First-principles data

Within r2SCAN, the (20-21) face of Ti3N [P63/mmc, no. 194] is found to have a surface energy of 2.2 J/m2. Within r2SCAN+rVV10, Al4Tl8Si2Te3Se11 [P1, no. 1] is found to have a ρ_calc of 6.11 g/cc, an energy above the convex hull of competing phases of 40 meV atom⁻¹ and an energy of cohesion of 3.52 eV per atom. In the lab, CrAgSe2 (R3m) shows a band gap of 0.5 eV (ordered layered phase, single crystal, optical conductivity from reflectivity). Within r2SCANh, CrAgSe2 [R3m, no. 160] is found to have a computed E_g of 1.3 eV. NbTa3S6 [P6322, no. 182] was studied in r2SCAN+rVV10, where its maximum magnetic moment on an individual atom equals 1.10 μB, its net magnetization equals 0.00 T and its energy of the lowest non-ferromagnetic order relative to the ferromagnetic state equals -20 meV per magnetic atom.